Formula & Space group & System & Functional & Remark & Result & experimental value \\
\hline
Sn3SiS8 & C2 & - & PBEsol & - & formation energy -0.37 eV per atom & - \\
RuIr & C2/m, no. 12 & - & PBE & - & density of states within about 0.4 eV of the Fermi level 0.912 states/eV per atom & - \\
Cr$_{2}$Te$_{3}$ & R$\bar{3}$, no. 148 & - & PBE & - & net magnetic moment 1.21 μB per atom & Cr2Te3 (P-31c): net moment 0.8 μB/atom (from magnetisation measurements) \\
alpha-TeI & - & - & PBE0@PBE & - & calculated band gap 1.83 eV & band gap 1.32 eV (α, single crystal, 300 K, direct, optical absorption) \\
NiVSi & F$\bar{4}$3m, no. 216 & - & PBE & - & lowest optical phonon at the zone centre (negative if imaginary) 267.6 cm⁻¹ & - \\
beta-Ge$_{3}$N$_{4}$ & - & substitutional C on the N site (C$_{\mathrm{N}}$) (site 2 of 2), 1 of 16 replaced & HSE06@PBE & doubtful & calculated widest gap near the Fermi level 2.045 eV & - \\
GaAgO$_{2}$ & I$\bar{4}$2d, no. 122 & - & MACE-MPA-0 (machine-learned potential) & - & volume 14.2 Å³ per atom & GaAgO2 (Pna21): volume 13.59 Å³/atom (293 K, diffraction) \\
Hf$_{4}$CN$_{3}$ & Pm$\bar{3}$m, no. 221 & neutral antisite C on the N sublattice (C$_{\mathrm{N}}$), 32-atom cell, chemical potentials of the pure elements & PBE & - & formation energy 1.32 eV & - \\